formula	space group	system	theory	remark	result	experiment
Pd2CuSn4	R-3m, No. 166	+1.6% biaxial strain in the (10-10) plane	DFT (r2SCAN)	-	lowest optical phonon at the zone centre (negative if imaginary) 49.33 cm⁻¹	-
Zr2Ta2CN	P2/m, No. 10	-	SG4	-	calculated band gap 0.00 eV	-
BaCa3SbTe2Cl	Immm, No. 71	-	AM05	-	hole mass (harmonic mean over directions) 0.310 m_e	-
Cd4SSeTe2	P-42m	-	LMBJ	-	hole mass (harmonic mean over directions) 0.374 m_e	-
ScNbGa	P4/nmm	-	OFR2	-	calculated band gap 0.00 eV	-
TiSe2	Pbcn, No. 60	-	DFT (r2SCAN)	without LO-TO splitting	highest zone-center phonon 322 cm⁻¹	-
CaO	F-43m	-	SevenNet-0 (machine-learned potential)	-	formation energy -2.82 eV per atom	CaO (cubic, Fm-3m): formation enthalpy -635.1 kJ/mol (298 K)
Ir4Ru	I4/m	-	DFT (PBEsol)	-	volume 13.9 Å³ per atom	-
wurtzite GaAs	P63mc, No. 186	-1% biaxial strain in the (11-20) plane	DFT (r2SCAN)	-	calculated band gap 0.98 eV	unstrained GaAs (cubic, F-43m): band gap 1.42 eV (direct)
KLuS2	P-3m1	-	hybrid DFT (HSE06)	-	calculated band gap 3.46 eV	KLuS2 (R-3m): optical gap 4.03 eV (at room temperature, by photoluminescence excitation, on Eu-doped single-crystalline platelets)
La3LuS4	Cmmm, No. 65	-	PET-OMAD-S (machine-learned potential)	-	volume 22.9 Å³ per atom	-
CdInPS	R3m, No. 160	-	DFT (r2SCAN)	-	volume 25.6 Å³ per atom	-
chalcopyrite LiInTe2	-	+1.6% biaxial strain in the (110) plane	B1WC	-	calculated band gap 2.17 eV	unstrained LiInTe2 (chalcopyrite, I-42d): band gap 1.46 eV
V2AgPd5	I4/mmm	-	WC	not the ground state	magnetic moment 0.43 μB per atom	-
Ba2GaVO6	Fm-3m	on the lattice of Ba2GaTaO6	GW (G0W0 from HSE06)	-	calculated smallest direct gap 2.835 eV	-
BaTa2As2O11	R-3m	-	r2SCAN+D3(BJ)	-	lowest optical phonon at the zone centre (negative if imaginary) -90.02 cm⁻¹; mean electronic relative permittivity 3.611; long-wavelength refractive index (mean over directions) 1.900; birefringence (extraordinary less ordinary index) -0.080	-